Simulation summary

With rev-vdW-DF2, we obtain for trigonal ordered W0.5Mo0.5Te2 in P-3m1 ((0001) plane strained biaxially by -1.6%) a volume of 25 Å³ per atom.
Calculations on tetragonal ordered GaP0.6As0.4 in I-4m2 with DFT-PBE yield a volume of 22 Å³ per atom.
Calculations on TiMoN in Fdd2 with PET-OMat-S (machine-learned potential) yield a volume of 12 Å³ per atom.
With PET-OMat-S (machine-learned potential), we obtain for cubic Rb2AgSbCl6 in Fm-3m a volume of 31 Å³ per atom.
With DFT-PBE, we obtain for rhombohedral MgCaO2 in R-3m ((11-20) plane strained biaxially by +2%) a volume of 12 Å³ per atom.
Calculations on tetragonal Hf2CrMoN4 in P4mm with DFT-PBE (remark: not the ground state) yield a volume of 11 Å³ per atom.
Calculations on Li2ZrN2 in P-3m1 (+3% uniaxial strain along [11-20]) with PET-OMat-S+D3(BJ) (machine-learned potential) yield a volume of 10 Å³ per atom.
With DFT-PBEsol, we obtain for antiperovskite Fe3RhN ((001) plane strained biaxially by -0.5%) a volume of 11 Å³ per atom.
Calculations on rhombohedral NaSbF4 in R-3m with PET-MAD-S 1.6 (machine-learned potential) yield a volume of 14 Å³ per atom. Measurements on NaSbF4 (P21/c) find a volume of 15.89 Å³/atom (diffraction).
Calculations on rhombohedral ScInGa2O6 in R3 (ordered R3 structure with 46% unlike-atom pairs) with DFT-PBEsol yield a volume of 11 Å³ per atom.
With DFT-PBEsol, we obtain for orthorhombic ordered Ge0.5Si0.5O2 in Cmmm (uniaxially strained by +3% along [100]) a volume of 9 Å³ per atom.
Calculations on rhombohedral Pb3Zn2S3Se2 in R3m with DFT-PBEsol yield a volume of 29 Å³ per atom.